Q: What does M08-SO give for ordered In0.5Al0.5P (P3m1, No. 156)?
A: The calculated minimum direct band gap is 4.255 eV.
In the lab, In0.5Al0.5P (zincblende random alloy, F-43m) shows a smallest direct gap of 2.6 eV (film, low-temperature optical absorption).

Task: estimate the TM result for BaAg2Sn2 (I4/mmm) (-1.5% biaxial strain in the (100) plane).
Answer: atomic volume 25.5 Å^3/atom
Experimentally, unstrained BaAg2Sn2 (I4/mmm) has a volume of 26.26 Å³/atom (diffraction).

Q: What does HSE06 give for TiNiGa (P-62m, No. 189) (remark: doubtful: it includes the strain energy of another functional's geometry)?
A: The ΔEf is -0.58 eV per atom.

Q: What does PBEsol+SOC give for Zr3Ga (Pm-3m, No. 221)?
A: The atomic volume is 19.8 Å^3/atom.

Task: estimate the LDA result for ZnGePSb (Cc).
Answer: directionally averaged hole effective mass (harmonic mean) 0.068 m₀

Task: estimate the PBE0 result for Mg3V2O8 (Cmce, No. 64) (+3.6% strain along [001], no Poisson relaxation).
Answer: calculated minimum direct band gap 5.702 eV
In experiments on unstrained Mg3V2O8 (Cmce), the optical gap is 3.85 eV (fundamental absorption boundary, optical absorption).

Q: What does r²SCAN give for NbNi3 (Pmmn, No. 59) (+1% axial strain in the [010] direction) (remark: without LO-TO splitting)?
A: The maximum zone-center phonon frequency (no LO-TO splitting) is 265 cm-1.

Q: What does r²SCAN give for RbInS2 (I-4m2, No. 119)?
A: The directionally averaged hole effective mass (harmonic mean) is 1.304 m₀.

Task: estimate the HSE06 result for ZrTiGe (P4/nmm, No. 129).
Answer: calculated band-gap energy 0.00 eV

Q: What does LDA give for tetradymite (Bi2Te2S) (under +1.12% shear between [1-100] and [0001])?
A: The lowest zone-center optical phonon frequency (negative if imaginary) is 40.75 cm-1.

Q: What does GW (G0W0@r2SCAN) give for K2MoF5 (P4/mmm) (remark: not the ground state)?
A: The calculated band-gap energy is 5.09 eV.

Task: estimate the PBEsol result for β-Ti3Au.
Answer: dimensionless electron–phonon coupling λel-ph 0.393 and electronic MFP λe (T = 300 K) 3.871 nm

Q: What does RPA@r2SCAN give for NaSnP (P3m1)?
A: The ΔEf is -0.40 eV per atom.

Task: estimate the r2SCAN+SOC result for Ti2W2CN3 (Pmm2, No. 25).
Answer: atomic volume 10.1 Å^3/atom

Q: What does rSCAN give for NaLi2BiBr6 (R3, No. 146) (remark: doubtful: it includes the strain energy of another functional's geometry)?
A: The ΔEf is -1.49 eV per atom.

Task: estimate the LDA result for CsCaBr2Cl (Cmmm).
Answer: average electron effective mass 0.33 m₀